{"compound": "Mo4Cr3WMn4In4", "space_group": "P-43m", "method": "r²SCAN", "remark": "doubtful", "atomic volume [Å^3/atom]": 16}
{"compound": "Zr6W", "space_group": "R-3", "method": "EAM (force field)", "atomic volume [Å^3/atom]": 22}
{"compound": "Fe5PdNi6", "space_group": "Cmmm", "method": "EAM (force field)", "atomic volume [Å^3/atom]": 12}
{"compound": "MgTe (magnesium telluride)", "space_group": "R-3m", "method": "DFT-LDA", "atomic volume [Å^3/atom]": 31, "measured": "MgTe (P63mc): volume 33.00 Å³/atom (diffraction)"}
{"compound": "GaInP2", "space_group": "P3m1", "method": "MS2", "atomic volume [Å^3/atom]": 23}
{"compound": "HfTaS2Se2", "space_group": "P-3m1", "method": "r2SCAN+rVV10", "atomic volume [Å^3/atom]": 22}
{"compound": "Cu6GeO8", "space_group": "Fm-3m", "system": "at 6 GPa", "method": "GGA-PBEsol", "atomic volume [Å^3/atom]": 12}
{"compound": "Cs3TaSe4", "space_group": "I-42m", "method": "HSE", "atomic volume [Å^3/atom]": 51}
{"compound": "Ru8Si", "space_group": "I4/mmm", "system": "+1.2% uniaxial strain along [110]", "method": "GGA-PBEsol", "atomic volume [Å^3/atom]": 13}
{"compound": "AsInS2", "space_group": "R3m", "method": "GGA-PBEsol", "atomic volume [Å^3/atom]": 22}
{"compound": "HfTiCo2B6", "space_group": "C2/m", "method": "MACE-MPA-0 (machine-learned potential)", "atomic volume [Å^3/atom]": 9}
{"compound": "CuAlSe2 (copper aluminum diselenide)", "space_group": "R3m", "method": "GGA-PBEsol", "atomic volume [Å^3/atom]": 22, "measured": "CuAlSe2 (I-42d): volume 21.54 Å³/atom (diffraction)"}
{"compound": "Ta6Pd7", "space_group": "R-3m", "method": "N12", "atomic volume [Å^3/atom]": 16}
{"compound": "Hf2IrPdSi2", "space_group": "P21/m", "method": "r²SCAN", "atomic volume [Å^3/atom]": 16}
{"compound": "Zn2Ga3AlIn2", "space_group": "Immm", "method": "DFT-LDA", "atomic volume [Å^3/atom]": 18}
{"compound": "NaCl-type yttrium monotelluride", "method": "PET-OMat-S (machine-learned potential)", "atomic volume [Å^3/atom]": 29, "measured": "volume 28.57 Å³/atom (diffraction)"}